Computed values

Calculations on SnSi4 (space group R-3m) with BLYP yield a calculated E<sub>gap</sub> of 0.3 eV.
Calculations on tetragonal tantalum phosphide (space group I4<sub>1</sub>md) with PET-OMAD-S (machine-learned potential) yield a bulk elastic modulus of 202 GPa. In the lab, TaP (I41md) shows a bulk modulus of 225 GPa (synchrotron XRD in a diamond anvil cell).
Calculations on Ta3NbSi4 (space group Pmmm) with GGA-PBE yield an atomic volume of 17 Å³ per atom.
Calculations on hexagonal HfN<sub>2</sub>Ta (space group P-6m2) with GGA-PBEsol yield an atomic volume of 11 Å³ per atom.
With MACE-MPA-0+D3(BJ) (machine-learned potential), we obtain for InGaAl2Se6 (space group R3) a lowest optical-branch frequency at the BZ center (negative for an imaginary mode) of 58.89 cm⁻¹.
Calculations on tetragonal AgI<sub>2</sub>In (space group I4/mcm) with r²SCAN yield a unit-cell edge length a of 8.411 Å, a c lattice constant of 7.670 Å, a mass density of 5.833 g/cc, an avg. NN distance r<sub>NN</sub> of 3.067 Å, a distance from indium to the closest atom in its first coordination shell of 3.634 Å and a distance from In to its farthest first-shell neighbor of 4.205 Å.
With r²SCAN, we obtain for rhombohedral As<sub>3</sub>Ga<sub>2</sub>In<sub>3</sub>P<sub>2</sub> (space group R3m) (+1% (0001) biaxial strain) an atomic volume of 25 Å³ per atom.
Calculations on hexagonal InGaO3 (space group P63/mmc) (+2% biaxial strain in the (0001) plane, other dimensions held) with rev-vdW-DF2 yield a calculated lowest direct band-gap energy E<sub>dir</sub> of 1.419 eV. Experiment gives unstrained InGaO3 (β-Ga2O3 type, C2/m) a band gap of 3.3 eV (approximate).
With PET-MAD-S 1.6+D3(BJ) (machine-learned potential), we obtain for rhombohedral La<sub>2</sub>O<sub>6</sub>PbTi (space group R-3) (external pressure of 1.5 GPa) an atomic volume of 14 Å³ per atom.
Calculations on monoclinic PdPt<sub>3</sub>Si<sub>4</sub> (space group Pm) (-0.75% uniaxial deformation along [100]) with GGA-PBE yield a calculated E<sub>gap</sub> of 0.0 eV.
With r²SCAN, we obtain for cubic ordered Sn<sub>0.625</sub>Si<sub>0.375</sub> (space group P-43m) a bulk elastic modulus of 57 GPa.
Calculations on 2H-silicon ((10-10) biaxial strain, ε<sub>∥</sub> = +1%, ε<sub>⊥</sub> = 0) with SCC-DFTB (tight binding) (remark: without LO-TO splitting) yield a highest optical phonon frequency at Γ of 504 cm⁻¹. Experiment gives unstrained Si (4-layer polytype, P63/mmc) a highest zone-centre phonon of 516 cm⁻¹ (powder, Raman at room temperature).
Calculations on Ba2ZrTiO6 (space group P4/mmm) (+1.6% uniaxial strain along [001], other dimensions held) with AM05 yield a calculated E<sub>gap</sub> of 2.1 eV. Measurements on unstrained Ba2ZrTiO6 (alloy, Pm-3m) find a band gap of 3.3 eV (diffuse reflectance).
Calculations on rhombohedral B<sub>3</sub>InP<sub>2</sub>Sb<sub>2</sub> (space group R3m) with HSEsol (remark: doubtful: the step to a band edge, which was taken from another method's bands, may not hold here) yield a calculated E<sub>gap</sub> of 0.7 eV.
Calculations on chalcopyrite copper aluminum sulfide (space group I-42d) (-1% uniaxial deformation along [100]) with SevenNet-l3i5 (machine-learned potential) yield an atomic volume of 19 Å³ per atom. When unstrained CuAlS2 (I-42d) is measured, the volume is 18.57 Å³/atom (diffraction).
With WC, we obtain for a 2D slab of tantalum diselenide (cell parameters taken from TaS<sub>2</sub>) a calculated E<sub>gap</sub> of 0.0 eV.
With r²SCAN, we obtain for Zr4Al2CN (space group P-31m) an average DOS within approximately ±0.4 eV of the Fermi level of 0.336 states/eV per atom.
Calculations on cubic BaMgO<sub>6</sub>TiZr (space group F-43m) with MACE-MPA-0 (machine-learned potential) (remark: without LO-TO splitting) yield a highest optical phonon frequency at Γ of 807 cm⁻¹.
Calculations on cubic PbTiO3 (space group Pm-3m) with GGA-PBEsol yield an atomic volume of 12 Å³ per atom. In experiments on PbTiO3 (P4mm), the volume is 12.67 Å³/atom (158 K, diffraction).
Calculations on orthorhombic HfSi<sub>6</sub>V<sub>2</sub> (space group C222) with GGA-PBEsol yield an average DOS within approximately ±0.2 eV of the Fermi level of 0.310 states/eV per atom.
With GGA-PBE, we obtain for monoclinic HfN<sub>4</sub>TiZr<sub>2</sub> (space group P2/m) an atomic volume of 11 Å³ per atom.
With PET-OMAD-S+D3(BJ) (machine-learned potential), we obtain for rhombohedral ordered InSe<sub>0.5</sub>S<sub>0.5</sub> (space group R3m) a lowest optical-branch frequency at the BZ center (negative for an imaginary mode) of 34.26 cm⁻¹.
Calculations on CInZr<sub>2</sub> MAX phase with GGA-PBEsol yield an E<sub>f</sub> of -0.8 eV atom⁻¹.
With GGA-PBEsol, we obtain for orthorhombic OSV (space group Pmn2<sub>1</sub>) an E<sub>f</sub> of -1.5 eV atom⁻¹.
With r²SCAN, we obtain for rhombohedral Cu<sub>3</sub>Ni<sub>3</sub>Sn<sub>2</sub> (space group R3m) an average DOS within approximately ±0.2 eV of the Fermi level of 0.433 states/eV per atom.
Calculations on tetragonal La<sub>2</sub>O<sub>6</sub>RuTi (space group P4/mmm) with SevenNet-l3i5 (machine-learned potential) yield a lowest optical-branch frequency at the BZ center (negative for an imaginary mode) of -138.1 cm⁻¹.
With GGA-PBEsol, we obtain for Mg2GeO4 (space group P-3m1) an effective mass of electrons of 0.37 m0.
With LDA, we obtain for tetragonal ordered Zn<sub>0.5</sub>Cd<sub>0.5</sub>Te (space group P-4m2) ((001) biaxial strain, ε<sub>∥</sub> = +3.6%, ε<sub>⊥</sub> = 0) (remark: without LO-TO splitting) a highest optical phonon frequency at Γ of 160 cm⁻¹.
Calculations on defect chalcopyrite CdGa2Te4 (space group I-4) (-1% biaxial strain in the (100) plane) with GGA-PBEsol yield a c lattice constant of 11.68 Å, a mass density of 5.823 g/cc, an avg. NN distance r<sub>NN</sub> of 2.653 Å, a distance from cadmium to the closest atom in its first coordination shell of 2.806 Å, a distance from Cd to its farthest first-shell neighbor of 2.807 Å and a perpendicular strain ε<sub>⊥</sub> along the (100) normal of 0.988 %. In the lab, unstrained CdGa2Te4 (defect chalcopyrite, I-4) shows a = 6.093, c = 11.81 Å (298 K) and a density of 5.63 g/cm³ (298 K).
With MS2, we obtain for orthorhombic O<sub>4</sub>TiW (space group Pmn2<sub>1</sub>) an average DOS within approximately ±0.4 eV of the Fermi level of 0.381 states/eV per atom.
With rSCAN, we obtain for niobium metal a bulk elastic modulus of 177 GPa. Experiment gives it a bulk modulus of 170 GPa (bcc).
Calculations on trigonal Cr<sub>2</sub>MnP<sub>3</sub> (space group P-3m1) with LDA (remark: doubtful: it includes the strain energy of another functional's geometry) yield an E<sub>f</sub> of -0.6 eV atom⁻¹.